Calculated properties

linear response in PBEsol gives NaTl2Bi [P4/mmm] an electron-phonon coupling constant of 1.21.

As measured, NbN (phase not stated) has an electron–phonon coupling constant of 0.95 (femtosecond pump-probe reflectivity). linear response in PBEsol predicts that δ′-niobium nitride [P6₃/mmc] has an electron-phonon coupling constant of 0.19.

When SnAs (Fm-3m) is measured, the electron–phonon coupling constant is 0.66 (single crystal, by McMillan's formula, inverted McMillan equation from Tc and calorimetric Debye temperature). linear response in PBEsol gives rocksalt tin arsenide an electron-phonon coupling constant of 0.47.

linear response in PBEsol gives Ho5Tl3 [C2/m] an electron-phonon coupling constant of 0.76.

linear response in PBEsol predicts that the Li-Zr-Tc compound LiZr₂Tc [Fm-3m] has an electron-phonon coupling constant of 0.63.

linear response in PBEsol predicts that the titanium nitride Ti₃N [P6₃22] has an electron-phonon coupling constant of 0.22.

linear response in PBEsol gives the lead tantalum sulfide Pb₃TaS₂ [P-6m2] an electron-phonon coupling constant of 1.22.

linear response in PBEsol gives the Zr-Ir-Pt-Cu compound ZrIrPtCu [Pmmm] an electron-phonon coupling constant of 0.10.